DFT results

Within r2SCAN+rVV10, NaBO2 (P21/c) is found to have a volume per atom of 10.1 Å3/atom. When NaBO2 (R-3c) is measured, the volume is 11.08 Å³/atom (diffraction).

FeNi$_2$Al$_3$ (P$\bar{3}$m1, trigonal) was studied in DFT-r2SCAN, where its volume per atom equals 11.8 Å3/atom.

Within DFT-PBE, double perovskite Sr$_2$LaBiO$_6$ is found to have a volume per atom of 16.3 Å3/atom.

Na$_2$NiMnO$_4$ (P2/c, monoclinic) was studied in r2SCAN+U, where its volume per atom equals 10.1 Å3/atom.

Within DFT-r2SCAN, Na$_3$(BF$_4$)F$_2$ (C2/m, monoclinic) is found to have a volume per atom of 12.7 Å3/atom.

Within DFT-PBE, Ho$_3$Ta$_2$B$_{10}$ (P6/mmm, hexagonal) is found to have a volume per atom of 10.6 Å3/atom.

Within DFT-PBE, YFeH$_3$ (Pm$\bar{3}$m, cubic) is found to have a volume per atom of 8.8 Å3/atom.

Within DFT-r2SCAN, Cs$_2$ZnSnTe$_4$ (I$\bar{4}$2m, tetragonal) is found to have a volume per atom of 39.2 Å3/atom.

Within DFT-r2SCAN, HeK4ZnAs2 (R-3m) is found to have a volume per atom of 32.0 Å3/atom.

Within DFT-r2SCAN, Na$_2$BeSi$_5$O$_{12}$ (C2, monoclinic) is found to have a volume per atom of 9.8 Å3/atom.

NaFe$_3$O$_5$ (C2/m, monoclinic) was studied in DFT-r2SCAN, where its volume per atom equals 10.8 Å3/atom.

Within r2SCAN+U, Ca$_3$Cu$_2$Mn$_3$O$_{12}$ (P1, triclinic) is found to have a volume per atom of 11.6 Å3/atom.

ReMnB (Fmmm, orthorhombic) was studied in DFT-r2SCAN, where its volume per atom equals 10.9 Å3/atom.

Within DFT-r2SCAN, Ba$_2$CePtO$_6$ (Fm$\bar{3}$m, cubic) is found to have a volume per atom of 15.0 Å3/atom. Experimentally, Ba2CePtO6 (Fm-3m) has a volume of 14.86 Å³/atom (diffraction).

Within DFT-r2SCAN, Mn$_2$GeSi$_2$ (Pcca, orthorhombic) is found to have a volume per atom of 13.4 Å3/atom.

Within DFT-r2SCAN, BiXeBr$_3$ (Cmc2$_1$, orthorhombic) is found to have a volume per atom of 42.1 Å3/atom.